Computed values

Measurements on Cs2HgI4 (P21) find a volume of 50.80 Å³/atom (diffraction). We ran r2SCAN+rVV10 on Cs2HgI4 (P2_1/m) and found that its atomic volume is 47 A^3/atom.
When SrCu2GeSe4 (Ama2) is calculated with r2SCANh, the magnetic moment per atom is 0.0 μB/atom.
We ran r2SCAN on Ni7B3 (P6_3mc) and found that its enthalpy of formation is -0.3 eV/atom.
When LaPdSiH (P4/nmm) is calculated with r2SCAN (remark: without scattering by electrons; metallic, and in good metals electrons carry most of the heat; the lattice part leaves out scattering by electrons, so may be too high), the κL along a at 300 K (BTE, r2SCAN) is 10.53 W/(m K), the BTE-calculated b-direction phonon thermal conductivity κph at 300 K in r2SCAN is 10.53 W/(m K), the κL along c at 300 K (r2SCAN-BTE) is 6.66 W/(m K), the isotopically pure average lattice thermal conductivity at 300 K (r2SCAN, BTE) is 9.58 W/(m K) and the r2SCAN Boltzmann-transport lattice thermal conductivity κl along the best-conducting direction at 300 K is 10.53 W/(m K).
When TiSnO4 (Cmmm) is calculated with HSE06, the computed electronic band gap is 3.4 eV.
When Heusler Ru2MnGa (Fm-3m) is calculated with r2SCAN, the maximum magnetic moment on an individual atom is 3.02 μB, the μ_0M_s is 0.00 T, the absolute spin polarisation at the Fermi level is 0.00 % and the E(lowest non-FM order) − E(FM) is -47 meV per magnetic atom.
When TaW4 (R-3m) is calculated with r2SCAN, from the optical spectrum, the ħω_p (Drude) is 6.72 eV.
When CuScSe2 (C2/m) is calculated with r2SCAN, the atomic volume is 21 A^3/atom.
We ran r2SCAN, for the best-conducting or the mean polarisation on CaCu2Ga2 (I4/mmm) (remark: above a zero of ε1 at 3.70 eV that is too damped to count) and found that its lowest plasmon resonance energy (max-conductivity or avg. polarization) is 13.52 eV.
When Sc5O7(31-1) (C2/m) is calculated with PBEsol, the surface energy is 1.2 J m-2.
We ran HSE06 on MgCdTe2 (P-4m2) and found that its computed direct band gap is 2.31 eV.
We ran r2SCAN+U on CuVO(SeO3)2 (P2_1/c) and found that its maximum magnetic moment on an individual atom is 0.72 μB, its μ_0M_s is 0.00 T and its E(lowest non-FM order) − E(FM) is -9 meV per magnetic atom.